rhombohedral RbInO₂ [R-3m] was studied in HSE06, where its calculated energy band gap equals 3.63 eV.

Within PBEsol, ZnSnF6 [Fm-3m] (remark: without LO-TO splitting) is found to have a highest Γ-point phonon frequency of 629 cm^-1.

Heusler Ru₂NbAl was studied in PBEsol, fully quasi-harmonic, where its mean linear thermal expansion coefficient at 300 K (full QHA, PBEsol) equals 6.4 ppm/K.

hexagonal KMgAs [P6₃/mmc] was studied in r2SCAN, where its optical dielectric constant equals 6.15.

Within r2SCAN, L10 CoNi [P4/mmm] is found to have a D_calc of 9.20 g/cc, an E_hull (compound itself excluded from the hull) of 3 meV atom⁻¹, an E_coh per atom of 4.68 eV atom⁻¹ and a N(EF) of 0.61 per eV per atom.

Within r2SCAN, cubic Au₂ZrAl [Fm-3m] is found to have a D_calc of 11.78 g/cc, an E_hull (compound itself excluded from the hull) of 39 meV atom⁻¹, an E_coh per atom of 4.61 eV atom⁻¹ and a N(EF) of 0.30 per eV per atom.

Within r2SCAN, cubic K₃AlF₆ [Fm-3m] (remark: without LO-TO splitting) is found to have a highest Γ-point phonon frequency of 597 cm^-1.

orthorhombic CsPbI₃ [Cmcm] was studied in HSE06, where its calculated smallest direct band-gap energy Eg,dir equals 3.08 eV.

A15 Cr₃Ge was studied in r2SCAN, where its D_calc equals 7.43 g/cc, its E_hull (compound itself excluded from the hull) equals 37 meV atom⁻¹, its E_coh per atom equals 3.56 eV atom⁻¹ and its N(EF) equals 0.61 per eV per atom. Measurements on it find a density of 7.68 g/cm³ (cubic).

Within HSE06, NaMgAs [P4/nmm] is found to have a calculated energy band gap of 1.81 eV.

Within r²SCAN+rVV10, the (110) surface of LiMgSb [F-43m] is found to have a surface energy of 0.66 J/m².

rhombohedral KInO₂ [R-3m] was studied in HSE06, where its formation energy per atom equals -1.59 eV atom⁻¹.

Within HSE06, O3-NaScO₂ is found to have a calculated smallest direct band-gap energy Eg,dir of 6.54 eV.

Within a calculation of effective masses (r²SCAN on HSE06's structure, without spin-orbit coupling), rhombohedral RbLuO₂ [R-3m] is found to have a r2SCAN-calculated average mh* of 1.90 m_e, an electron DOS mass of 1.28 m_e, a smallest principal value of the conduction-band effective mass tensor of 0.53 m_e, an electron effective mass in the heaviest direction of 0.66 m_e, a vertical energy gap from the conduction band edge to the next band up of 2.82 eV and a valence-band DOS effective mass of 3.92 m_e.

L12 LuAl₃ [Pm-3m] was studied in PBEsol, Reuss's bound at 300 K, where its PBEsol Reuss bulk modulus KR at 300 K equals 82 GPa.

Within PBEsol against the same mixture, cubic NiHg [Pm-3m] (compare: mixture) is found to have a PBEsol decomposition energy ΔE_decomp (compound minus competing-phase mixture) of 140 meV atom⁻¹.

L10 PtHg was studied in r2SCAN, where its magnetization M equals 0.00 μB/atom.

Within PBEsol, antiperovskite Lu₃InN [Pm-3m] is found to have a ratio of the largest to the smallest principal resistivity of 1.00, a phonon-limited resistivity along the most conductive direction at 300 K of 21.10 micro-ohm cm, a resistivity of a square wire of width 8 nm at 300 K of 47.6 micro-ohm cm, a Drude relaxation time at 300 K of 20.2 fs, a Drude plasma frequency ωp from PBEsol of 3.39 eV and a ρph(77 K) from Ziman's resistivity formula of 3.40 micro-ohm cm.

trigonal Cs₂SnF₆ [P-3m1] was studied in r²SCAN+rVV10 (remark: without LO-TO splitting), where its highest Γ-point phonon frequency equals 561 cm^-1.

Within r2SCAN, AgMg2InS4 [Pmn21] is found to have a bulk modulus B of 59 GPa.

rhombohedral Ca₂SbCl [R-3m] was studied in r²SCAN+rVV10, where its low-frequency dielectric constant equals 18.3.

ZrRhSb [F-43m] was studied in HSE06, where its calculated energy band gap equals 1.55 eV.

Within r2SCAN, the tetragonal Pt₅InSi(113) surface [P4/mmm] is found to have a surface energy of 1.73 J/m².

alpha-Na₂CO₃ was studied in HSE06, where its magnetization M equals 0.00 μB/atom.

Within GW (G0W0@r²SCAN), ZnSe (start: r²SCAN) is found to have a calculated energy band gap of 2.84 eV. In experiments on ZnSe (F-43m), the band gap is 2.7 eV (bulk).

Within r²SCAN+rVV10, RbLaSe2 [R-3m] is found to have a magnetization M of 0.00 μB/atom.

Within PBEsol, tetragonal Zr₂AgH₂ [I4/mmm] is found to have an ωln of 11.8 meV, a clean-limit London penetration depth of 60 nm, a ξ_clean of 108 nm, a relative spread of the superconducting gap Δk across the Fermi surface of 53 % and a λep⟨(ħω)²⟩ of 1155 meV².

Within r²SCAN+D4, orthorhombic HfNCl [Pmmn] is found to have a CBM effective mass of 0.60 m_e.

Within r2SCAN, rhombohedral KInSe₂ [R-3m] is found to have a cell volume per atom of 27.4 Å³/atom. As measured, KInSe2 (C2/c) has a volume of 31.17 Å³/atom (diffraction).

Within HSE06, K2GeF6 [P-3m1] is found to have a calculated smallest direct band-gap energy Eg,dir of 8.85 eV.

cubic Cs₃GaF₆ [Fm-3m] was studied in HSE06, where its calculated smallest direct band-gap energy Eg,dir equals 8.31 eV.

perovskite CaNiH₃ was studied in r2SCAN, where its D_calc equals 3.95 g/cc, its E_hull (compound itself excluded from the hull) equals -24 meV atom⁻¹, its E_coh per atom equals 3.27 eV atom⁻¹ and its N(EF) equals 0.16 per eV per atom.